Computed values

CuPt-ordered InSb$_{0.5}$As$_{0.5}$ | PBEsol, quasi-harmonic to first order | α$_L$ (directional mean, 300 K, PBEsol) 5.4 ppm/K | mean linear CTE (300–1000 K, PBEsol) 5.8 ppm/K | thermodynamic Gruneisen parameter γ$_{th}$ from PBEsol at T = 300 K 0.61
INaO$_6$Sr$_2$ (P2$_1$/c, no. 14) | r²SCAN | magnetic moment per atom 0.00 μB per atom
B$_3$CLi$_4$ (P$\bar{3}$m1, no. 164) | r2SCAN+rVV10 | V/N 10.0 Å³/atom
MoAs2 (C2/m) | r²SCAN | magnetic moment per atom 0.00 μB per atom
ordered Sn$_{0.5}$Si$_{0.5}$F$_3$ (P1, no. 1) | r²SCAN | crystal density 3.99 g/cm3 | atomization energy per atom 4.67 eV/atom
ordered Zr$_{0.5}$Ti$_{0.5}$N (R$\bar{3}$m, no. 166) | PBEsol, quasi-harmonic to first order | α$_L$ (directional mean, 300 K, PBEsol) 7.2 ppm/K | mean linear CTE (300–1000 K, PBEsol) 8.6 ppm/K | thermodynamic Gruneisen parameter γ$_{th}$ from PBEsol at T = 300 K 1.90
silver plumbite (C2/c, no. 15), temperature: 300 | Boltzmann equation in PET-MAD, on a structure that the potential relaxed and DFT didn't | wave-like tunneling fraction of κ$_L$ at 300 K from the Boltzmann transport equation with a machine learning potential 6 % | four-phonon scattering fraction for heat-carrying phonons at 300 K (BTE, MLIP) 18 % | phonon mean free path at 50% cumulative lattice thermal conductivity at 300 K (BTE, machine-learning potential) 15.9 nm
MgN$_4$Sr$_3$Ti (Pnna, no. 52) | an independent-particle absorption spectrum (r2SCAN, shifted to HSE06's gap) | refractive-index anisotropy at 589 nm 0.090 | index of refraction at 589 nm 2.42 | computed energy of the absorption threshold above the fundamental gap 0.12 eV
CeNiSn (F-43m) | r²SCAN | crystal density 7.88 g/cm3 | atomization energy per atom 4.61 eV/atom
KSrBiO3 (P63), temperature: 300 | Boltzmann equation in PET-MAD, on a structure that the potential relaxed and DFT didn't | MLIP-BTE ⟨κ$_{lat}$⟩ at 300 K 1.60 W/mK | κ$_{ph}$ at 300 K along the most thermally conductive direction, from the BTE using a machine learning potential (MLP) 1.86 W/mK | LTC in the most thermally resistive direction at 300 K from the phonon Boltzmann equation with MLIP force constants 1.47 W/mK | ratio of maximum to minimum directional lattice thermal conductivity at 300 K from the Boltzmann transport equation with a machine learning interatomic potential 1.26 | MLIP-BTE average κ$_{lat}$ at 300 K with no isotope scattering 1.61 W/mK | MLIP-BTE average phonon linewidth normalized by frequency at 300 K 4.8 %
Ge$_2$Ni$_3$Sr (P6$_3$/mmc, no. 194) | r2SCAN+rVV10 | V/N 16.4 Å³/atom
GaGe$_2$Hf$_3$Tc$_3$ (P$\bar{6}$2m, no. 189) | r²SCAN | crystal density 11.76 g/cm3 | ΔE vs. competing phases 7 meV/atom | atomization energy per atom 6.07 eV/atom | electronic density of states at the Fermi level N(E$_F$) 0.43 per eV per atom
Mg3Ir4Ge (Im-3m) | PBEsol, at 300 K with vibrations | V(300 K) from PBEsol including phonons 14.32 Å³/atom
LiZn4P3 (R3m) | LAK | magnetic moment per atom 0.00 μB per atom
CaInSn3Sb3 (Pm-3m) | r2SCAN+rVV10 | crystal density 6.20 g/cm3 | ΔE vs. competing phases 195 meV/atom | atomization energy per atom 3.10 eV/atom | electronic density of states at the Fermi level N(E$_F$) 0.57 per eV per atom
B$_3$Cr$_5$ (I4/mcm, no. 140) | r²SCAN | magnetic moment per atom 0.00 μB per atom
Ag$_2$Y (I4/mmm, no. 139) | r²SCAN | V/N 21.2 Å³/atom
ordered Ca$_2$Mg$_{0.5}$Hg$_{2.5}$ (P4/mmm, no. 123) | r²SCAN | magnetic moment per atom 0.00 μB per atom
Ba$_2$H$_5$Ir (Pmn2$_1$, no. 31) | HSE06 with spin-orbit coupling | HSE06-calculated overall uniaxial share of spin polarisation at the valence band edge 100 % | valence-band-edge valley splitting calculated with HSE06 0.000 meV
CaN$_2$Ti (P4/nmm, no. 129) | r²SCAN | m*$_{DOS}$,e 1.13 m_0 | m*$_e$ along the lightest axis 0.23 m_0 | interband spacing to the next-higher band at the electron band edge 1.80 eV | valence-band DOS effective mass 1.23 m_0 | effective hole mass m$_h$* along the direction of smallest mass 0.43 m_0 | m$_h$* along the heaviest direction 1.70 m_0
BeCs$_2$O$_4$Ti (F$\bar{4}$3m, no. 216) | HSE | computed bandgap energy 6.06 eV
AgBr$_6$InMg (R3, no. 146) | HSE | computed bandgap energy 3.15 eV
HfSe3 (P21/m) | r2SCAN+D4 | smallest energy separation to the next band among states near the valence band maximum 0.00 eV | effective hole mass m$_h$* along the direction of smallest mass 0.35 m_0 | m$_h$* along the heaviest direction 5.02 m_0 | vertical energy spacing from the valence band edge to the next band below 0.27 eV | average in-plane electron effective mass 0.28 m_0; vs measured: hole mass = 1.17 m_e (along a, nano-ARPES)
AsAuCa$_2$ (Fm$\bar{3}$m, no. 225) | PET-OMAD, harmonic (on a structure that the potential relaxed and DFT didn't) | minimum optical mode frequency at Γ from a machine-learning force field (MLFF, imaginary modes negative) 69 cm⁻¹ | ω$_{max}$(Γ) (MLIP, no LO-TO splitting) 193 cm⁻¹ | lowest phonon frequency at cell-doubling wavevectors from a machine-learning potential (negative if imaginary) 38 cm⁻¹ | imaginary soft-mode frequency from an ML potential (most negative value, 0 if none) 0 cm⁻¹ | highest phonon wavenumber calculated with a machine-learning force field 234 cm⁻¹ | mean phonon frequency ⟨ω⟩ (MLIP) 120 cm⁻¹
KBi2O2F3 (I4/mmm) | r²SCAN | crystal density 7.09 g/cm3 | atomization energy per atom 3.88 eV/atom
Cs2K2TiO4 (I-42m) | r2SCAN+rVV10 | V/N 25.6 Å³/atom
Ir$_2$ScSi$_2$ (I4/mmm, no. 139) | r²SCAN | formation energy from the elements -1.06 eV/atom
Nb$_2$SnTa (P4$_2$/mmc, no. 131) | linear response in PBEsol | electron-phonon coupling strength 1.37
Cu$_3$Ga$_2$Lu (Cmmm, no. 65) | r²SCAN | formation energy from the elements -0.38 eV/atom
Li$_3$Sb$_3$SnTe$_7$ (R3, no. 146) | r²SCAN | m*$_e$ along the lightest axis 0.16 m_0 | maximum directional electron effective mass 0.29 m_0 | m*$_{DOS}$,e 1.90 m_0 | interband spacing to the next-higher band at the electron band edge 0.26 eV | minimum interband spacing to the next-higher band over near-edge electron states 0.10 eV | effective hole mass m$_h$* along the direction of smallest mass 0.19 m_0
F$_3$Ra$_2$SbTe$_2$ (Aem2, no. 39) | r2SCAN+rVV10 | formation energy from the elements -2.58 eV/atom
As$_2$NaNi$_2$ (I4/mmm, no. 139) | r²SCAN | avg. imaginary dielectric constant from band-to-band transitions (800–2500 nm) 16.0 | spectrally averaged (700–1350 nm) volume-normalised absorption of a small nanosphere in water 8.5 μm² per μm³ | spectrally averaged (400–700 nm) volume-normalised absorption of a small nanosphere in water 27.4 μm² per μm³